DFT results

Q: What does r²SCAN give for Ti₄AgIn₅ (space group P4/mmm)?
A: The volume is 19.2 Å³/atom.

Q: What does r²SCAN give for Ba₂AgAu₆Bi (space group C2/m)?
A: The volume is 26.7 Å³/atom.

Task: estimate the r²SCAN result for Ca3Ni6P5 (space group Pmmn).
Answer: volume 14.6 Å³/atom

Experiment gives C4H18Cl4CoN8O4 (P21/c) a volume of 10.38 Å³/atom (293 K, diffraction).
Q: What does r²SCAN+rVV10 give for C₄H₁₈Cl₄CoN₈O₄ (space group P2₁/c)?
A: The volume is 9.9 Å³/atom.